Simulation summary

Within GFN1-xTB (tight binding), NbWSe2S2 (space group P3m1, trigonal) (4 + 4 superlattice) is found to have a volume per atom of 17.4 Å^3/atom. Within EAM (force field), TiAu (space group P-6m2) (1 + 1 superlattice) is found to have a volume per atom of 17.9 Å^3/atom. As measured, TiAu (Pm-3m) has a volume of 17.23 Å³/atom (diffraction).